lutetium nickel fluoride (LuNiF6) (space group R-3, rhombohedral)
functional: HSE06
highest spin moment of any atom: 0.880 μ_B

Sr5MgN2Sb2 (space group I4/mmm, tetragonal)
functional: r2SCAN
ΔE_f: -1.07 eV atom⁻¹

alpha-iron disilicide, ε_[001] = +1%, uniaxial
functional: LAK
average DOS within approximately ±0.2 eV of the Fermi level: 0.381 states/eV per atom
average band velocity magnitude at E_F: 2.627 10⁵ m/s
strain-induced change in total energy: 1.715 meV atom⁻¹
uniaxial stress (tension positive): 4.415 GPa

Hf2MoAu intermetallic (space group P4/mmm, tetragonal)
functional: HSE12s
mean atomic volume: 18.9 Å3/atom

CsScS2O8 (space group P-3m1, trigonal)
functional: RS-DDH
calculated electronic band gap: 8.42 eV

TaMo3 (space group P2/m)
functional: r2SCAN
average DOS within approximately ±0.2 eV of the Fermi level: 0.417 states/eV per atom
average band velocity magnitude at E_F: 7.576 10⁵ m/s
intraband plasma frequency ω_p (isotropic average): 6.966 eV
bulk resistivity × MFP, directional mean: 9.240 10⁻¹⁶ Ω m²

TaSi5Mo2Ru4 (space group I4/mmm, tetragonal)
functional: PET-OMAD-S (machine-learned potential)
ΔE_f: -0.54 eV atom⁻¹

RuIrGeSi (space group Cmmm, orthorhombic)
functional: PBEsol
remark: without LO-TO splitting
highest-frequency Γ mode without LO–TO splitting: 421 1/cm

Hf2SnGeO8 (space group Cmmm)
functional: PET-OMAD-S (machine-learned potential)
mean atomic volume: 11.6 Å3/atom

TiNbCuAl3 intermetallic (space group R3m, rhombohedral)
functional: PBEsol
mean atomic volume: 14.9 Å3/atom

strontium silver gold oxide (Sr2AgAuO4) (space group C2/m, monoclinic), -0.5% (100) biaxial strain
functional: HSE06
calculated direct gap E_g,dir: 1.864 eV
strain-induced change in total energy: 0.349 meV atom⁻¹
mean in-plane stress σ_∥ (positive = tensile): -0.693 GPa

rubidium lithium antimonide (Rb2LiSb) (space group F-43m, cubic)
functional: PBEsol
lowest optical-branch frequency at the BZ center (negative for an imaginary mode): 68.54 1/cm

Ti2RuZn intermetallic (space group P4/mmm, tetragonal), ε_[001] = +1%, uniaxial
functional: PET-OMAD-S (machine-learned potential)
strain-induced change in total energy: 0.596 meV atom⁻¹
uniaxial stress (tension positive): 1.310 GPa

Sn4CdSeTe4 (space group R3m, rhombohedral)
functional: SevenNet-0 (machine-learned potential)
mean atomic volume: 30.8 Å3/atom

Mg2PbSiAs4 (space group I-4, tetragonal)
functional: BEEF-vdW
hole effective mass m_h* harmonically averaged over directions: 0.136 mₑ
G_H: 22.54 GPa
Young's modulus (Voigt–Reuss–Hill average): 58.28 GPa
elastic tensor component C11: 68.38 GPa
elastic tensor component C12: 36.43 GPa

Ti6ZnSn intermetallic (space group Pm-3, cubic)
functional: r2SCAN
mean atomic volume: 17.0 Å3/atom

barium iridium zinc nitride (Ba2IrZnN) (space group P4/mmm, tetragonal)
functional: optB88-vdW
mean atomic volume: 25.1 Å3/atom

LaTiO (space group P4/nmm)
functional: rVV10
lowest optical-branch frequency at the BZ center (negative for an imaginary mode): 83.81 1/cm

C15 NbCo2 (space group Fd-3m, cubic), +3% (001) biaxial strain
functional: PBEsol
remark: without LO-TO splitting
highest-frequency Γ mode without LO–TO splitting: 345 1/cm

francium palladium hydride (FrPdH) (space group Cmcm, orthorhombic)
functional: HSE06
calculated electronic band gap: 1.81 eV

cesium rubidium bromide (CsRbBr4) (space group C2/m, monoclinic)
functional: PBEsol
G_H: 3.18 GPa
Young's modulus (Voigt–Reuss–Hill average): 8.67 GPa
ω_max(Γ) of the simulation cell: 213.0 1/cm
formation energy referenced to the C2/m phases of CsBr2 and RbBr2: 2.322 meV atom⁻¹
ν_H: 0.362
polycrystalline longitudinal sound velocity: 2.043 km s⁻¹

Cu2GeSe2Te (space group Imm2)
functional: optB88-vdW
ΔE_f: -0.20 eV atom⁻¹

Cu2Sb-type MnAlGe (space group P4/nmm), +2% uniaxial strain along [001], other dimensions held
functional: PBEsol+SOC
net magnetization: 0.72 μB/atom
experimental value: unstrained MnAlGe (Cu2Sb type, P4/nmm): saturation moment per atom = 0.567 μB

RbCl2F (space group P4/mmm, tetragonal), ε_[100] = +1%, uniaxial
functional: LDA
remark: without LO-TO splitting
highest-frequency Γ mode without LO–TO splitting: 452 1/cm

Mo3AsP2 (space group P-6m2, hexagonal)
functional: LDA
ΔE_f: -0.62 eV atom⁻¹

sodium cadmium indium bromide (NaCd2InBr6) (space group R3, rhombohedral)
functional: HSE06
ΔE_f: -1.09 eV atom⁻¹

nickel trialuminide (NiAl3) (space group C2/m, monoclinic), ε_[100] = -1%, uniaxial
functional: PBEsol
average DOS within approximately ±0.2 eV of the Fermi level: 0.474 states/eV per atom
average band velocity magnitude at E_F: 6.496 10⁵ m/s
strain-induced change in total energy: 0.236 meV atom⁻¹
uniaxial stress (tension positive): -0.384 GPa

nickel cobalt oxide (NiCoO2) (space group R-3m, rhombohedral)
functional: HSE06
mean atomic volume: 9.4 Å3/atom

cesium lithium fluoride (CsLi2F3) (space group I4/mmm, tetragonal)
functional: PBEsol
low-frequency dielectric constant: 11.9

CuAl intermetallic (space group P6/mmm, hexagonal)
functional: r2SCAN
mean atomic volume: 14.9 Å3/atom
experimental value: CuAl (C2/m): volume = 14.03 Å³/atom (diffraction)

strontium palladium fluoride (SrPdF6) (space group Fm-3m, cubic)
functional: SevenNet-l3i5 (machine-learned potential)
G_H: 12.59 GPa
Young's modulus (Voigt–Reuss–Hill average): 34.88 GPa
elastic tensor component C11: 109.8 GPa
elastic tensor component C12: 20.79 GPa
elastic tensor component C44: 3.37 GPa
ν_H: 0.385

sodium copper silver chloride (Na2CuAg3Cl6) (space group C2, monoclinic), -2.4% (100) biaxial strain
functional: r2SCAN
remark: doubtful: the cell's symmetry or starting geometry may have kept it from a lower structure
mean atomic volume: 25.5 Å3/atom